DFT results

formula & symmetry & system & functional & remark & theoretical Eg^dir [eV] & experiment \\
\hline
PbF2 & Fm-3m & - & PBEsol+SOC & - & 4.320 & band gap = 5.0 eV (cubic) \\
WMoS4 & - & two-dimensional crystal, uniaxially strained in-plane by +1%, normal to a shortest lattice vector & DFT (LDA) & - & 1.772 & - \\
NbCoSn & F-43m & (001) in-plane biaxial strain of +1.5%, no out-of-plane cell relaxation & GW (G₀W₀@PBE) & - & 1.507 & - \\
KHfPBr2 & P-6m2 & - & DFT-PBE & - & 1.065 & - \\
SrAl2ZrO6 & I-42m & - & HSEsol & - & 4.266 & - \\
GaAlN2 & P3m1 & - & DFT (LDA) & - & 3.086 & - \\
HgCdSeTe & R3m & on the lattice of HgZnSeTe & PBE0 & - & 1.064 & - \\
Pb2SeS & P4/mmm & +2.4% uniaxial strain along [001] & DFT (LDA) & - & 0.269 & unstrained PbS0.5Se0.5 (alloy, Fm-3m): band gap = 0.33 eV (300 K) \\
Cu4OCl2 & I4/mmm & pressurized to 3 GPa & GFN1-xTB (tight binding) & doubtful: it relaxed to a cell whose proportions differ from the given one's by over 8% & 1.262 & - \\
Al8AsPSb6 & Amm2 & strained +5.4% in shear between [001] and [100] & DFT-r2SCAN & - & 1.020 & - \\
wurtzite MgTe & - & (10-10) in-plane biaxial strain of +3%, no out-of-plane cell relaxation & DFT-PBEsol & - & 1.940 & unstrained MgTe (β, wurtzite, P63mc): band gap = 3.49 eV (direct) \\
Ge2ZrTiO6 & Fm-3m & - & HSEsol & - & 2.717 & - \\
ZrTiSn2S8 & C2/m & (001) in-plane biaxial strain of -3.6%, no out-of-plane cell relaxation & HSE03 & - & 0.727 & - \\
4H-SiC & P63mc & +2% biaxial strain in the (11-20) plane, other dimensions held & GW (G₀W₀@PBE) & - & 4.111 & unstrained SiC (cubic, F-43m): smallest direct gap = 6.0 eV (300 K) \\
SnSi2O6 & C222 & pressurized to 3 GPa & B3LYP & - & 5.428 & - \\
TiGe & F-43m & - & HSE03 & - & 0.516 & - \\
Sb2Se2Te & - & two-dimensional crystal, +4.5% in-plane biaxial strain & DFT-PBE & - & 0.903 & - \\
InTaO3 & R32 & - & HSEsol & - & 0.245 & - \\
ZrO2 & P42/nmc & +2.4% biaxial strain in the (001) plane, other dimensions held & DFT-PBE & - & 3.743 & ZrO2 (tetragonal, P42/nmc): smallest direct gap = 5.87 eV (film, nanostructure, 5 nm layers in Al2O3 nanolaminate, Al2O3 absorption subtracted, optical transmission and reflection) \\
HfSSe & P3m1 & -3% strain applied along the [0001] axis & GW (G₀W₀@PBE) & - & 2.338 & - \\
AlB3N4 & Imm2 & - & DFT (LDA) & - & 2.849 & - \\
cubic perovskite BaZrO3 & - & pressurized to 6 GPa & PBE0@PBE & - & 6.002 & BaZrO3 (cubic perovskite, Pm-3m) at ambient pressure: smallest direct gap = 4.89 eV (UV-visible transmittance) \\
WMo3S8 & Pmm2 & +3% (010) biaxial strain & GW (G₀W₀@PBE) & - & 1.646 & - \\
PbSbAsO6 & P-31c & (0001) in-plane biaxial strain of +2.4%, no out-of-plane cell relaxation & DFT-PBEsol & - & 2.072 & - \\